Simulation summary

rhombohedral aluminium nitride [R3m] by GAM => volume per atom 10.6 Å³/atom; vs experimental value: AlN (P63mc): volume = 10.43 Å³/atom (diffraction)
tetragonal PdTa2 [P4/nmm] by DFT (PBEsol) => volume per atom 16.6 Å³/atom
cubic mercuric peroxide [Pa-3], pressurized to 15 GPa by DFT-LDA => volume per atom 12.0 Å³/atom; vs experimental value: HgO2 (Pbca) at ambient pressure: volume = 14.62 Å³/atom (diffraction)
2H-aluminum monophosphide by r2SCAN meta-GGA => volume per atom 20.5 Å³/atom
tetragonal ordered AuCd0.5Zn0.5 [P4/mmm] by HSE06 hybrid DFT => volume per atom 17.4 Å³/atom
tetragonal Cd4S5Sn [I4/mmm], pressurized to 2 GPa by PET-OMAD-S (machine-learned potential) => volume per atom 19.9 Å³/atom
orthorhombic Pb4S3Se2Sn [Imm2], (100) plane strained biaxially by -3% by DFT (PBEsol) => volume per atom 25.4 Å³/atom
low quartz (silicon(IV) oxide), pressurized to 4 GPa by r2SCAN meta-GGA => volume per atom 11.6 Å³/atom; vs experimental value: SiO2 (P3221) at ambient pressure: volume = 13.03 Å³/atom (diffraction)
Mg2Cd3S3Se2 [R3m], +3% biaxial strain in the (0001) plane by DFT (PBEsol) => volume per atom 26.0 Å³/atom
hexagonal GeNaSb [P63mc], (0001) plane strained biaxially by -1% by r2SCAN meta-GGA => volume per atom 27.5 Å³/atom
trigonal AsBiGaIn [P3m1] by PET-OMat-S (machine-learned potential) => volume per atom 31.6 Å³/atom
tetragonal BrPZn2 [I-42d] by PET-MAD-S 1.6 (machine-learned potential) => volume per atom 23.4 Å³/atom